Simulation summary

With r2SCAN meta-GGA, we obtain for AgBTe$_2$ (C2/m, No. 12) a volume per atom of 25 Å³/atom.
With DFT-LDA, we obtain for CsHSe (I4mm, No. 107) a volume per atom of 32 Å³/atom.
With rVV10, we obtain for Zr$_3$HfSe$_6$Te$_2$ (P3m1, No. 156) (-0.75% biaxial strain in the (0001) plane) a volume per atom of 27 Å³/atom.
Calculations on strontium cyanamide (C2/m, No. 12) with DFT-LDA yield a volume per atom of 16 Å³/atom. Experiment gives SrCN2 (R-3m) a volume of 17.12 Å³/atom (293 K, diffraction).
With r2SCAN+SOC, we obtain for InTi$_2$ (Cmcm, No. 63) (-0.75% biaxial strain in the (001) plane) a volume per atom of 18 Å³/atom.
Calculations on Ir$_6$Y$_2$B (Fm-3m, No. 225) with DFT (PBEsol) yield a volume per atom of 15 Å³/atom.
With DFT (PBEsol), we obtain for Hg$_2$MgS$_3$ (Cc, No. 9) (+2.4% uniaxial strain along [010]) a volume per atom of 24 Å³/atom.
With DFT-LDA, we obtain for ZnMg$_3$O$_4$ (Pm-3m, No. 221) (at 5 GPa) a volume per atom of 9 Å³/atom.
Calculations on Ta$_2$Ba$_2$O$_7$ (Imma, No. 74) with r2SCAN meta-GGA yield a volume per atom of 15 Å³/atom.
With r2SCAN meta-GGA, we obtain for B1 scandium mononitride (+4.5% uniaxial strain along [111]) a volume per atom of 12 Å³/atom. When unstrained ScN (Fm-3m) is measured, the volume is 11.46 Å³/atom (diffraction).
With DFT (PBEsol), we obtain for InGaPAs (P3m1) (-0.8% biaxial strain in the (10-10) plane) a volume per atom of 24 Å³/atom.
With PET-OMat-S (machine-learned potential), we obtain for Sn$_2$Ge$_7$Si$_3$ (P3m1, No. 156) a volume per atom of 25 Å³/atom.
With HSE06 hybrid DFT, we obtain for Zn$_2$Cu$_2$Ca$_3$P$_4$ (P-3m1, No. 164) (-3% uniaxial strain along [0001]) a volume per atom of 19 Å³/atom. When unstrained Zn2Cu2Ca3P4 (P-3m1) is measured, the volume is 18.71 Å³/atom (diffraction).
With HSE06 hybrid DFT, we obtain for NbNaRb$_2$O$_4$ (I-42m, No. 121) a volume per atom of 21 Å³/atom.
Calculations on Bi$_3$AsS$_6$ (R3m, No. 160) with DFT-LDA yield a volume per atom of 23 Å³/atom.
Calculations on vacancy-ordered double perovskite cesium hexachloroplumbate(IV) with DFT-LDA yield a volume per atom of 28 Å³/atom. When it is measured, the volume is 31.39 Å³/atom (diffraction).
Calculations on Pb$_2$SrS$_3$ (P-3m1, No. 164) with SCAN+rVV10 yield a volume per atom of 27 Å³/atom.
Calculations on AgYSSe (Cmm2, No. 35) (+1.5% uniaxial strain along [010]) with DFT (PBEsol) yield a volume per atom of 22 Å³/atom.
With BEEF-vdW, we obtain for In$_2$Mg$_3$O$_6$ (R3m, No. 160) a volume per atom of 13 Å³/atom.
With r2SCAN-L, we obtain for InMoHf$_2$ (P4/mmm, No. 123) (at 6 GPa) a volume per atom of 19 Å³/atom.
With optPBE-vdW, we obtain for CdKSbCl$_6$ (P312, No. 149) (-2% biaxial strain in the (0001) plane) a volume per atom of 30 Å³/atom.
With r2SCAN meta-GGA, we obtain for In$_6$N$_2$AsPSb$_2$ (Cm, No. 8) a volume per atom of 25 Å³/atom.
Calculations on In$_7$NP$_6$ (I-4m2, No. 119) with DFT-LDA yield a volume per atom of 23 Å³/atom.
Calculations on Na2CN2 (C2/m) with r2SCAN0 yield a volume per atom of 13 Å³/atom.
With r2SCAN meta-GGA, we obtain for Y$_4$Se$_3$S (Pm-3m, No. 221) a volume per atom of 23 Å³/atom.
With SOGGA11, we obtain for CaRuSi2 (P4/mmm) a volume per atom of 17 Å³/atom.
Calculations on La3AuGa2 (P4/mmm) (-1.5% biaxial strain in the (001) plane) with HSE06 hybrid DFT yield a volume per atom of 27 Å³/atom.
With PET-MAD-S 1.6+D3(BJ) (machine-learned potential), we obtain for CuAu-ordered copper indium sulfide (+0.5% biaxial strain in the (001) plane) a volume per atom of 21 Å³/atom. Experiment gives unstrained CuInS2 (I-42d) a volume of 21.20 Å³/atom (diffraction).
With HSE06 hybrid DFT, we obtain for Hf2SnSiO8 (Cmm2) a volume per atom of 11 Å³/atom.
With HSE06 hybrid DFT, we obtain for Rh$_2$Ti (Cmmm, No. 65) a volume per atom of 14 Å³/atom.
Calculations on Ti6N (P-31m) (+0.5% biaxial strain in the (0001) plane) with PET-OMat-S (machine-learned potential) yield a volume per atom of 16 Å³/atom.
Calculations on WAl (P4/mmm) with r2SCAN meta-GGA yield a volume per atom of 15 Å³/atom.